crystal  symmetry  system  experiment  theory  remark  energy of formation [eV per atom]
orthorhombic Sr$_4$BiSb  Cmmm, #65  -  -  PBEsol  -  -0.84
cubic CaC$_6$  Pm-3m, #221  -  -  LDA  -  1.99
orthorhombic EuCo$_3$Si$_2$  Imma, #74  -  -  PBE+U  -  -0.47
CoP  Pnma  -  formation enthalpy -125.6 kJ/mol (298 K, relative to white phosphorus)  PBEsol  -  -0.71
orthorhombic Hf$_2$RuTiO$_8$  C222, #21  -  -  LDA  doubtful: it includes the strain energy of another functional's geometry  -3.18
orthorhombic Sr$_3$P$_4$  Fdd2, #43  -  -  WC  doubtful: it includes the strain energy of another functional's geometry  -1.08
KNbO3  Amm2  -  formation enthalpy -1336 kJ/mol (orthorhombic perovskite, powder, 298 K, oxide melt solution calorimetry with thermochemical cycle)  SCAN  -  -2.73
cubic Ba$_3$PbF$_8$  Pm-3m, #221  -  -  BLYP  -  -3.61
InB2Sb3  P3m1  -  -  LDA  doubtful: it includes the strain energy of another functional's geometry  0.43
trigonal InNbC$_2$  P3m1, #156  P3m1 order with 25% unlike pairs  -  MACE-MPA-0 (machine-learned potential)  -  0.55
trigonal GeBi$_3$SbTe$_7$  P3m1, #156  -  -  rev-vdW-DF2  -  -0.18
trigonal Ga$_3$Al$_3$As$_5$Bi  P3m1, #156  -  -  PET-OMat-S (machine-learned potential)  -  -0.28
rhombohedral ordered CdS0.25Se0.25Te0.5  R3m, no. 160  -  -  WC  doubtful: it includes the strain energy of another functional's geometry  -0.44
TaNb3Se8  P2/m  -  -  PBE  doubtful: it includes the strain energy of another functional's geometry  -0.67
hexagonal BiNbSe$_4$  P-6m2, #187  -  -  LDA  doubtful: it includes the strain energy of another functional's geometry  -0.36
CoNi2Pd2  R3m  -  -  PBEsol  -  0.08